HfWN2 [P4/mmm] by DFT-PBEsol -> atomic volume 10.7 Å^3/atom
ideal β-cristobalite GeO2 [Fd-3m], -2% biaxial strain in the (110) plane by rigid-ion Morse (force field) -> atomic volume 20.4 Å^3/atom [experiment: unstrained GeO2 (P42/mnm): volume 9.23 Å³/atom (diffraction)]
AgFeP [P-62m] by DFT-PBE -> atomic volume 15.0 Å^3/atom
Ru4RhCoAl6 [#99], under biaxial strain of +2.25% in the (001) plane by PET-OMat-S (machine-learned potential) -> atomic volume 13.6 Å^3/atom
ordered W0.5Mo0.5Se2 [#59], -3% uniaxial strain parallel to [001] by PET-OMAD-S+D3(BJ) (machine-learned potential) -> atomic volume 18.4 Å^3/atom
W2Mo2S5Se3 [#156] by PET-MAD-S 1.6+D3(BJ) (machine-learned potential) -> atomic volume 18.9 Å^3/atom
Cd2AsCl [#156] by PET-OMat-S (machine-learned potential) -> atomic volume 31.2 Å^3/atom
NbRuB [P-62m] by DFT-PBE -> atomic volume 12.3 Å^3/atom
wurtzite SiGe [P63mc], -1% uniaxial strain along [1-100] by PET-MAD-S 1.6 (machine-learned potential) -> atomic volume 21.3 Å^3/atom
HfSnO4 [Cmmm] by DFT-PBEsol -> atomic volume 12.3 Å^3/atom
delta-WN by revPBE -> atomic volume 10.4 Å^3/atom [experiment: volume 10.23 Å³/atom (diffraction)]
TiAg3Al8 [C222] by MACE-MPA-0 (machine-learned potential) -> atomic volume 18.1 Å^3/atom
MnP-type IrSi [Pnma] by DFT-r2SCAN -> atomic volume 14.2 Å^3/atom [experiment: volume 13.99 Å³/atom (diffraction)]
IrRh [#123], under biaxial strain of -0.75% in the (001) plane by PET-OMAD-S (machine-learned potential) -> atomic volume 13.6 Å^3/atom
MnFe2Sn [#123] by SevenNet-l3i5 (machine-learned potential) (remark: doubtful: it relaxed to a cell whose proportions differ from the given one's by over 8%) -> atomic volume 13.4 Å^3/atom
RuLiGa2 [Fm-3m] by MS2 -> atomic volume 13.5 Å^3/atom [experiment: volume 14.03 Å³/atom (diffraction)]